First-principles data

nickel antimonide Ni₃Sb (Pmmn, no. 59), a < b setting
functional: RPBE
unit-cell edge length a: 4.3224 Å
b: 5.3793 Å
cell parameter along the c axis: 4.5904 Å
measured: a = 4.301, b = 5.35, c = 4.526 Å (diffraction, on the paper's own axes)

a single Ir adatom on Ir(111) with Si in a quarter of its top layer
functional: transition-state theory on PBEsol
remark: not checked against measurements; probably depends on the cell's size; the added element's arrangement is assumed; the prefactor is assumed, and may be tenfold off
site-exchange rate per path with a top-layer atom, 25 °C: 2.1e+06 s⁻¹
site-exchange rate per path with a top-layer atom, 100 °C: 5.2e+07 s⁻¹
site-exchange rate per path with a top-layer atom, 250 °C: 2.2e+09 s⁻¹
site-exchange rate per path with a top-layer atom, 400 °C: 1.9e+10 s⁻¹

fluorine substituting for oxygen in amorphous indium gallium zinc oxide (In:Ga:Zn = 5:1:6), charge -1, as a fluoride ion, with two electrons trapped near it, with F bonded to In at 2.21 Å, In at 2.23 Å, In at 2.37 Å
functional: r²SCAN
remark: a learned potential made the glass; in a larger cell the conduction band may take its electrons
ω_max of the defect (harmonic, host fixed): 362 1/cm
Bader partial charge on that fluorine: -0.82 e

Si₂N₂O (amorphous, surface groups per nm²: 1.7 NH₂, 3.4 OH, 3.4 NH), etch step (*NH)(*O)SiF2 + HF(g) + H2O(g) → (*O)SiF3···*NH2 + H2O(g) (HF adding across the Si-N back bond, with H2O as the proton's relay; once the site has reacted with 1 HF), at the Si initially coordinated to two F (1.58, 1.60 Å), one O (1.62 Å) and one N (1.68 Å), 1.18 nm² surface cell
functional: RPBE//r2SCAN+rVV10
remark: r2SCAN+rVV10 missed its lab check on barriers; a lower path may exist; its edge-sharing tetrahedra may be unusually reactive; one patch of a glass that a learned potential made; one site of one small amorphous model; the surface is metastable, as it has a lower form
ΔE‡ relative to the adsorbed reactants: 1.48 eV
energy of the transition state with respect to the infinitely separated reactants: 0.94 eV

Ruddlesden-Popper Sr3Ti2O7, (001) film at -3% biaxial strain, space group Ccce
functional: HSE06 on r2SCAN+rVV10 geometries
remark: not checked against measurements
calculated bandgap: 3.9 eV

amorphous Si₃N₄ terminated with 4.3 F atoms and 4.3 NH groups per nm², etch step (*N)2SiF2 + CHF3(g) → (*N)SiF3 + *N(CHF2) (CHF3 breaking the Si-N back bond; once the site has reacted with 1 HF), central Si with r(Si–F) = 1.58, 1.58 Å and r(Si–N) = 1.72, 1.74 Å before reaction, scissile bond 1.72 Å, A_cell = 1.16 nm²
functional: HSE06-D3(BJ)//r2SCAN+rVV10
remark: not checked against measurements; one patch of a glass that a learned potential made; one site of one small amorphous model; the surface is metastable, as it has a lower form
reactant adsorption energy (negative if bound): -0.35 eV
net energy change from non-interacting reactants to product at the preferred site among those tested: -0.89 eV

α-cristobalite SiO₂(101) surface with 4.9 single silanol groups per nm², N atom (in Cl2H2MoNO; bonded to 2 H and Mo; donating an H bond to O) of the adsorbed product of the step O-MoOCl3* + NH3 → O-MoOCl2(NH2)* + HCl (earlier: MoOCl4 binds at O-H and loses Cl as HCl), adsorbed at an areal density of 0.61/nm²
functional: r2SCAN ΔSCF on r2SCAN+rVV10 geometries
remark: its lab check passed, but had no case like this; the product may have lower forms; less sure, as electrons probably drifted into a level that the hole pulls down
N 1s core ionization energy (relative to the vacuum level of the surface with no adsorbate, calibrated using one experimental peak): 404.32 eV

initially bare NiSi(010), in the setting Pnma, whose b is the shortest axis, after adsorbing 10.6 Cl per nm², reaction HCl(g) → Cl(surface) + 1/2 H2(g), 1.13 nm² cell
functional: rev-vdW-DF2//r2SCAN+rVV10
remark: not checked against measurements; a rebuilt layer, which a real surface needn't reach; the starting surface has a lower form
average ΔE of reaction over the coverage range from zero to the present coverage: -0.99 eV

Ca and Si co-doped wurtzite Al₀.₇₅Sc₀.₂₅N (2.08% and 2.08% of cation sites, respectively), zero pressure, one Al₃₄Sc₁₂SiCaN₄₈ SQS
functional: HSE06
remark: the same calculation in r2SCAN+rVV10 missed its lab check
optical dielectric constant normal to the c-axis: 4.62
high-frequency dielectric constant parallel to the c axis: 4.81

α-Al2O3 (R-3c), Ge on Al's site, charge -2, spin 1/2, about C3 symmetry, nucleus: Al with 6 O at 1.87 to 2.06 Å, 2.94 Å from the atom with the most spin
functional: HSE06
remark: this charge is never the stable one; the isotropic part lacks core polarization
principal ²⁷Al hyperfine coupling of smallest magnitude: 34.3 MHz
principal ²⁷Al hyperfine coupling of second-largest magnitude: 34.3 MHz
principal ²⁷Al hyperfine coupling of largest magnitude: 50.1 MHz

oxygen vacancy (V_O) close to the interface between amorphous HfO₂ and amorphous In₃GaZn₂O₈, a-In₃GaZn₂O₈ side, 6.6 Å from interface 2, local coordination 1 Ga + 1 In + 1 Zn, Fermi level at the valence band maximum of a-In₃GaZn₂O₈, O₂ molecule reference
functional: HSE06
remark: one site in one model; the defect moves or rebonds away from this site; a nearby site is lower; a lower state of another sort isn't counted; not converged with the cell's size; a lower structure may be missing; not checked against measurements
E_f (q = +2): 0.11 eV

the aqueous oxidation of the Ge-Si bond of GeH2(SiH3)-SiH3 (a cluster model of SiGe) by HO2⁻, 2 further explicit waters, etchant at 1 mol/L, multistep oxidation
functional: ωB97M-V/C-PCM//B3LYP-D4
remark: this method missed its lab check; the vibrations don't confirm a saddle
relative Gibbs energy of TS1 (Si-O formation, 25 °C, separated reactants taken as zero): 30.3 kJ/mol

gaseous Hf(tBu)Cl3
functional: PBE0-D3(BJ)
dipole moment μ: 1.79 D
E(HOMO): -7.22 eV
calculated HOMO/LUMO gap, ΔE_H-L: 5.63 eV
zero-point vibrational energy: 323.1 kJ/mol
S°(298 K): 471 J/(mol K)
harmonic wavenumber of the strongest infrared band: 389 1/cm

gas-phase dissociation AcOnBu⁻ (in loosely held pieces) → CH3CH2CH2CH2O + CH3CO⁻, parent molecule: butyl acetate
functional: ωB97M-V//ωB97X-D3(BJ)
remark: not checked against measurements; the ion is at best metastable
ΔE of dissociation at 0 K: 3.56 eV

amorphous InGaZnO4, O atom (bonded to 1 In, 1 Ga and 1 Zn; 3.67 Å from the defect) at an O vacancy (charge +2; the missing O was bonded to 2 In, 1 Ga and 1 Zn; nearest metals Ga at 2.2 Å, Zn at 2.4 Å, In at 2.4 Å, In at 3.0 Å and Zn at 3.4 Å)
functional: r²SCAN
remark: not checked against measurements; a learned potential made the glass; without the cell's charged background, about 0.2 eV higher per unit of positive charge; with the core hole its sign may differ
initial-state contribution to the O 1s binding energy shift from the average over O atoms in the defect-free film: -0.58 eV
initial-state ΔBE(O 1s) vs. the same atom without the defect: -0.01 eV

AbC AcB-stacked antiparallel bilayer HfS₂, stacking listed bottom to top, anions in uppercase, symmetric dual-gate doping, electronic temperature 300 K, fixed atomic positions
functional: rev-vdW-DF2
remark: not checked against measurements; rough if the carriers fill a light pocket
Fermi level relative to the valence band maximum at a hole density of 3×10¹³ cm⁻²: -86 meV
Fermi level relative to the valence band maximum at a hole density of 1×10¹³ cm⁻²: -24 meV
Fermi level relative to the valence band maximum at a hole density of 0.3×10¹³ cm⁻²: 21 meV
Fermi level relative to the conduction band minimum at an electron density of 0.3×10¹³ cm⁻²: -61 meV
Fermi level relative to the conduction band minimum at an electron density of 1×10¹³ cm⁻²: -28 meV
Fermi level relative to the conduction band minimum at an electron density of 3×10¹³ cm⁻²: 9 meV